Calculated properties

At the revPBE level, TaIn (space group Pm3̄m, no. 221) shows a density of states within about 0.4 eV of the Fermi energy of 1.011 states/eV per atom. According to r2SCAN, a (001) slab of WGeSi (space group Cmcm, no. 63) (7.0 Å thick layer) has a density of states within about 0.2 eV of the Fermi energy of 0.583 states/eV per atom. According to PET-OMat-S (machine-learned potential), MgTe (space group P6₃mc, no. 186) has a mean atomic volume of 35 Å³ per atom. According to LDA, a 2D slab of ordered GaTe₀.₅Se₀.₅ (space group P3m1, no. 156) (number of layers: 2) (remark: doubtful) has a conduction band minimum below the vacuum level of 4.3 eV. According to HSE06@PBE, a (110) slab of ordered Ge₀.₅Si₀.₅O₂ (space group C222₁, no. 20) (15.2 Å thick layer) has an ionisation energy of 9.6 eV. According to PBE+D3(BJ), Bi₂Sb₂SeTe₅ (space group Pm, no. 6) has an a-axis length of 7.415 Å, a b lattice parameter of 4.285 Å, a lattice parameter c of 10.27 Å, a mass density of 7.218 g/cc, a mean nearest-neighbor separation of 3.034 Å and a conventional-cell β of 103.7 °. According to PBE, a (110) slab of Heusler MnRh₂Ge (space group Fm3̄m, no. 225) (8.5 Å thick layer) has a density of states within about 0.2 eV of the Fermi energy of 0.585 states/eV per atom, a spin polarisation of the electronic states near the Fermi level of 25.89 % and a largest on-site spin moment of 3.828 Bohr magnetons. According to PBEsol, the (110) surface of WCoCuAl (space group P4mm) (5.9 Å film) has a calculated bandgap of 0.0 eV. At the r2SCAN level, the point defect v_S× (site 3 of 3) in LiTi₃S₆ (space group P3̄m1, no. 164) (40-atom host supercell, chemical potentials taken from the elemental phases) (remark: doubtful: it includes the strain energy of another functional's geometry) shows a defect formation energy of 3.7 eV. According to HSE06@PBE, the (11-20) surface of Ga2AlP3 (space group P3m1) (7.7 Å film) has a calculated bandgap of 1.9 eV. At the PET-MAD-S 1.6 (machine-learned potential) level, Sn₃PbGe₄Si₄ (space group P1, no. 1) shows a Hill-averaged shear modulus GH of 30.89 GPa, an E_VRH of 78.73 GPa, a highest Γ-point phonon frequency of the simulation cell of 448.2 1/cm, a formation energy referenced to the Ima2 phases of SnGeSi and PbGeSi of 5.512 meV per atom, a polycrystalline Poisson's ratio ν (Hill average) of 0.274 and a speed of sound (longitudinal, polycrystalline) of 4.382 km s⁻¹. According to rSCAN, ordered Rb₀.₇₅Na₀.₂₅ (space group Fm3̄m, no. 225) (remark: doubtful: it includes the strain energy of another functional's geometry) has an alloy formation energy referenced to the Im3̄m phases of rubidium and sodium of 29.06 meV per atom. At the PBE level, a neutral Al vacancy in LaYAl2O6 (space group R32) (40-atom cell) shows a net spin magnetic moment per cell of 2.997 Bohr magnetons and a largest on-site spin moment of 0.460 Bohr magnetons. At the PBE+D3(BJ) level, ordered Sn₀.₅Si₀.₅S₂ (space group P4̄m2, no. 115) shows an a-axis length of 3.531 Å and a lattice parameter c of 10.97 Å. According to PBEsol, the (0001) surface of Mg2Pt3O8 (space group R-3m) (14.5 Å film) has a conduction band minimum below the vacuum level of 5.4 eV. According to PBEsol, Ge substituting for B in Zn2BVAs4 (space group I-4) (1 in 4) has a net spin magnetic moment per cell of 0.926 Bohr magnetons and a largest on-site spin moment of 0.287 Bohr magnetons. According to PBE, the (100) surface of IrCuAl4 (space group I422) (6.1 Å film) has a density of states within about 0.2 eV of the Fermi energy of 0.400 states/eV per atom. According to PBEsol, the point defect O_C (site 1 of 3) in HfTa₄C₅ (space group R3̄m, no. 166) (1/20 substitution) has a density of states within about 0.4 eV of the Fermi energy of 0.284 states/eV per atom. At the revTPSS level, the point defect v_C× (next to 1 Nb, 1 Ta and 4 Ti) in TiTaNbC₃ (space group I4mm, no. 107) (30-atom host supercell, chemical potentials taken from the elemental phases) (remark: doubtful: it includes the strain energy of another functional's geometry) shows a defect formation energy of 0.9 eV. According to PBE, zinc-blende SnC (space group F4̄3m, no. 216) has a mean atomic volume of 16 Å³ per atom. At the PBEsol level, a (010) slab of ordered WGe₀.₅Si₁.₅ (space group Amm2, no. 38) (9.2 Å thick layer) shows a vacuum work function of 4.5 eV. According to r2SCAN, YbSi (space group Cmcm, no. 63) has a mean atomic volume of 23 Å³ per atom. At the PW91 level, a (110) slab of Ti₂CN (space group P4/mmm, no. 123) (8.5 Å thick layer) shows a vacuum work function of 3.4 eV. According to PBEsol, a (110) slab of LiIrGa₂ (space group Fm3̄m, no. 225) (8.5 Å thick layer) has a vacuum work function of 4.4 eV. According to PBE, rhombohedral Bi (space group R3̄m, no. 166) has a mean atomic volume of 37 Å³ per atom. Experiment gives it a volume of 35.38 Å³/atom (diffraction). According to LDA, a 2D slab of InSb₂Se₄Br (space group C2/m, no. 12) (1 layer thick) (remark: doubtful: it includes the strain energy of another functional's geometry) has a ΔHf of -0.4 eV atom⁻¹. According to PET-MAD-S 1.6 (machine-learned potential), a (001) slab of face-centered cubic Au (16.3 Å thick layer) has a surface energy γ of 1.1 J/m². Experimentally, Au (Fm-3m) has a mean surface energy of 1.41 J/m² (near melting point). According to HSE06@PBE, a (112̄0) slab of Cd₂MgS₃ (space group P3m1, no. 156) (8.2 Å thick layer) has a conduction band minimum below the vacuum level of 3.7 eV. At the PBEsol level, the point defect Al_Si× in SrAl₂Si₂ (space group P3̄m1, no. 164) (30-atom supercell) shows a density of states within about 0.4 eV of the Fermi energy of 0.222 states/eV per atom. According to r2SCAN+D3(BJ), Hf substituting for Zr in a sheet of TiZrNTe2 (1 in 7) (remark: doubtful: it includes the strain energy of another functional's geometry) has a ΔE_sub of 0.2 eV. According to PBEsol+D3(BJ), a sheet of Sb2Se3 (space group Pnma) (1 layer) has a calculated bandgap of 0.8 eV. In experiments on bulk Sb2Se3 (orthorhombic, Pnma), the band gap is 1.2 eV (0 K, approximate). According to r2SCAN, the point defect F_O (site 4 of 4) in Na₂HPO₄ (space group P2₁, no. 4) (1/16 substitution) (remark: doubtful) has a ΔE_sub of 3.2 eV.